{"compound": "tetragonal AlCuBr4", "space_group": "P-42c", "lab value": "optical gap = 4.39 eV (powder, diffuse reflectance onset)", "method": "HSE", "calculated min. direct gap [eV]": 4.10}
{"compound": "trigonal TiCaCl6", "space_group": "P312", "method": "HSE", "calculated min. direct gap [eV]": 3.48}
{"compound": "triclinic VNbF6", "space_group": "P-1", "method": "r²SCAN", "calculated min. direct gap [eV]": 0.45}
{"compound": "tetragonal Ga5CuTe8", "space_group": "P-42m", "method": "HSE", "calculated min. direct gap [eV]": 1.00}
{"compound": "marcasite-type RuP2", "method": "HSE", "calculated min. direct gap [eV]": 1.79}
{"compound": "rhombohedral RhLiSe2", "space_group": "R-3m", "method": "HSE", "calculated min. direct gap [eV]": 1.80}
{"compound": "tetragonal CdClF", "space_group": "P4/nmm", "method": "r²SCAN+D4", "calculated min. direct gap [eV]": 3.26}
{"compound": "rhombohedral GaYSe2", "space_group": "R-3m", "method": "HSE", "calculated min. direct gap [eV]": 1.86}
{"compound": "orthorhombic VMgLiO4", "space_group": "Cmcm", "lab value": "band gap = 3.43 eV (powder, UV-Vis diffuse reflectance)", "method": "HSE", "calculated min. direct gap [eV]": 5.20}
{"compound": "monoclinic PbGe3Se4", "space_group": "Pm", "method": "HSE", "calculated min. direct gap [eV]": 1.25}
{"compound": "hexagonal TiK2F6", "space_group": "P63mc", "method": "HSE", "calculated min. direct gap [eV]": 7.21}
{"compound": "orthorhombic Cu2AgI3", "space_group": "Imm2", "method": "HSE", "calculated min. direct gap [eV]": 2.49}
{"compound": "monoclinic SrSI", "space_group": "P21/c", "method": "HSE", "calculated min. direct gap [eV]": 3.48}
{"compound": "CaPb(BO3)2", "space_group": "R-3", "method": "HSE06+D3", "calculated min. direct gap [eV]": 4.53, "theoretical density [g cm⁻³]": 5.33, "energy above the convex hull of competing phases [meV per atom]": -6}
{"compound": "weberite-type Cd2Sb2O7", "method": "HSE", "calculated min. direct gap [eV]": 2.60}
{"compound": "LiIrS2", "space_group": "P-3m1", "method": "r²SCAN+rVV10", "calculated min. direct gap [eV]": 1.54}
{"compound": "KTlSiF6", "space_group": "F-43m", "method": "HSE", "calculated min. direct gap [eV]": 7.18}
{"compound": "monoclinic MoUO6", "space_group": "P21/m", "method": "HSE", "calculated min. direct gap [eV]": 2.23}
{"compound": "orthorhombic HgAg2OBr2", "space_group": "Cmc21", "method": "HSE", "calculated min. direct gap [eV]": 2.06}
{"compound": "tetragonal Na4RbCsO3", "space_group": "I4mm", "method": "HSE", "calculated min. direct gap [eV]": 3.39}
{"compound": "Sc2HfTe5", "space_group": "C2/m", "method": "HSE", "calculated min. direct gap [eV]": 0.74}
{"compound": "tetragonal ThTeF2", "space_group": "I-4m2", "method": "HSE", "calculated min. direct gap [eV]": 3.50}
{"compound": "anatase-type SnO2", "space_group": "I41/amd", "lab value": "SnO2 (rutile, P42/mnm): band gap = 3.8 eV (powder, UV-vis-NIR diffuse reflectance)", "method": "r²SCAN", "calculated min. direct gap [eV]": 2.75}
{"compound": "Cs2Cd2O3", "space_group": "C2/m", "method": "HSE", "calculated min. direct gap [eV]": 2.37}